We ran HSE06 on monoclinic Al₃GaIn₂N₆ (Pm) and found that its calculated largest eigenvalue gap in the neighborhood of the Fermi level is 2.572 eV and its calculated energy of the lowest unoccupied state relative to the highest occupied state is 2.572 eV.
We ran GFN1-xTB (tight binding) on Se substituting for S in a sheet of ZrS2 (2.08% Se) and found that its calculated largest eigenvalue gap in the neighborhood of the Fermi level is 1.028 eV and its calculated energy of the lowest unoccupied state relative to the highest occupied state is 1.028 eV.
When a neutral F vacancy in SrGeF6 (R-3) (32-atom cell) is calculated with HSE06, the calculated largest eigenvalue gap in the neighborhood of the Fermi level is 4.027 eV, the calculated energy of the lowest unoccupied state relative to the highest occupied state is 2.478 eV, the total spin moment per cell is 1 μB and the maximum local spin moment is 0.203 μB.
When the point defect Pb_Sb (6-fold site) in rhombohedral LaO₁₂Sb₅ (R3̄m) (1 in every 10 substituted) is calculated with AM05, the calculated largest eigenvalue gap in the neighborhood of the Fermi level is 2.683 eV and the calculated energy of the lowest unoccupied state relative to the highest occupied state is 0.000 eV.
We ran HSE06 on the point defect I_S (site 2 of 7) in monoclinic Pb₄S₇Sn₃ (Cm) (1 in every 21 substituted) and found that its calculated largest eigenvalue gap in the neighborhood of the Fermi level is 0.427 eV and its calculated energy of the lowest unoccupied state relative to the highest occupied state is 0.000 eV.
In the lab, undoped GaTaO4 (P2/c) shows a band gap of 4.61 eV (powder, diffuse reflectance). We ran r²SCAN+D3(BJ) on the point defect Pt_Ga in wolframite-type gallium orthotantalate (1 in every 4 substituted) and found that its calculated largest eigenvalue gap in the neighborhood of the Fermi level is 1.298 eV and its calculated energy of the lowest unoccupied state relative to the highest occupied state is 0.088 eV.
We ran RS-DDH on the point defect Cl_S in trigonal In₆SSe₅ (P3m1) (1 in every 4 substituted) (remark: doubtful) and found that its calculated largest eigenvalue gap in the neighborhood of the Fermi level is 0.669 eV.
When monoclinic AlInMgO₄ (Cm) is calculated with HSE06, the calculated largest eigenvalue gap in the neighborhood of the Fermi level is 4.064 eV and the calculated energy of the lowest unoccupied state relative to the highest occupied state is 4.064 eV.
When trigonal ordered In₀.₂₅Ga₀.₇₅Se₀.₅S₀.₅ (P3̄m1) is calculated with rVV10, the calculated largest eigenvalue gap in the neighborhood of the Fermi level is 0.467 eV and the calculated energy of the lowest unoccupied state relative to the highest occupied state is 0.467 eV.
We ran HSE06 on HgZn5S5Se (P3m1) and found that its calculated largest eigenvalue gap in the neighborhood of the Fermi level is 2.021 eV and its calculated energy of the lowest unoccupied state relative to the highest occupied state is 2.021 eV.
When the point defect Zn_Mg in rhombohedral MgO₆Sc₂Sn (R3) (1 in every 4 substituted) is calculated with HSE06, the calculated largest eigenvalue gap in the neighborhood of the Fermi level is 5.385 eV and the calculated energy of the lowest unoccupied state relative to the highest occupied state is 5.385 eV.
When orthorhombic ordered Cd₀.₃₇₅Zn₀.₆₂₅Se (Pmm2) is calculated with HSE03+SOC, the calculated largest eigenvalue gap in the neighborhood of the Fermi level is 1.601 eV and the calculated energy of the lowest unoccupied state relative to the highest occupied state is 1.601 eV.
We ran B1WC on trigonal Ga₉S₃Se₅Te (P3) (large pair separation) and found that its calculated largest eigenvalue gap in the neighborhood of the Fermi level is 1.683 eV and its calculated energy of the lowest unoccupied state relative to the highest occupied state is 1.683 eV.
As measured, MgGeO3 (Pbca) has an optical gap of 5.68 eV (polycrystal, 295 K, diffuse reflectance). We ran GW (G0W0 from HSE06) on magnesium metagermanate ilmenite and found that its calculated largest eigenvalue gap in the neighborhood of the Fermi level is 7.206 eV and its calculated energy of the lowest unoccupied state relative to the highest occupied state is 7.206 eV.
When the point defect V_Cd⁰ in rhombohedral C₂CdNiO₆ (R3̄) (40 atoms/cell) is calculated with r²SCAN+rVV10, the calculated largest eigenvalue gap in the neighborhood of the Fermi level is 2.065 eV and the calculated energy of the lowest unoccupied state relative to the highest occupied state is 0.023 eV.
We ran DSH on the point defect Ag_Y⁰ in orthorhombic AgHfS₄Y (Imma) (28 atoms/cell) and found that its calculated largest eigenvalue gap in the neighborhood of the Fermi level is 0.948 eV and its calculated energy of the lowest unoccupied state relative to the highest occupied state is 0.638 eV.